{"formula": "rhombohedral Cs2SnGeI6", "sg": "R3m", "xc": "PET-MAD-S 1.6 (machine-learned potential)", "volume [Å³ per atom]": 46}
{"formula": "tetragonal TaWN", "sg": "P4/nmm", "xc": "GGA-PBEsol", "volume [Å³ per atom]": 12}
{"formula": "tetragonal Fe2Ni9Sn", "sg": "P4/mmm", "xc": "MACE-MPA-0 (machine-learned potential)", "volume [Å³ per atom]": 12}
{"formula": "triclinic Au8In2Bi", "sg": "P-1", "xc": "GGA-PBEsol", "volume [Å³ per atom]": 20}
{"formula": "orthorhombic Fe8Rh3Pd2Ni3", "sg": "Amm2", "xc": "GGA-PBEsol", "volume [Å³ per atom]": 12}
{"formula": "tetragonal Y6Ru4ZnCd", "sg": "P4/mmm", "case": "-1.5% uniaxial strain along [001]", "xc": "GGA-PBEsol", "volume [Å³ per atom]": 20}
{"formula": "ZnAl2O4 spinel", "sg": "Fd-3m", "lab value": "volume 9.46 Å³/atom (diffraction)", "xc": "PET-MAD-S 1.6 (machine-learned potential)", "volume [Å³ per atom]": 9}
{"formula": "monoclinic C22F14", "sg": "C2/m", "case": "at 4 GPa", "lab value": "C22F14 (C2/m) at ambient pressure: volume 12.50 Å³/atom (diffraction)", "xc": "r2SCAN+D3(BJ)", "volume [Å³ per atom]": 10}
{"formula": "Ge8SiC7", "sg": "P3m1", "xc": "rev-vdW-DF2", "volume [Å³ per atom]": 14}
{"formula": "Ti4PtS10", "sg": "C2/m", "case": "+3% biaxial strain in the (001) plane", "xc": "rev-vdW-DF2", "volume [Å³ per atom]": 20}
{"formula": "tetragonal CeCu2Si2", "sg": "I4/mmm", "lab value": "volume 16.59 Å³/atom (198 K, diffraction)", "xc": "r²SCAN", "volume [Å³ per atom]": 16}
{"formula": "YHfNi2", "sg": "P4/mmm", "xc": "LDA", "volume [Å³ per atom]": 16}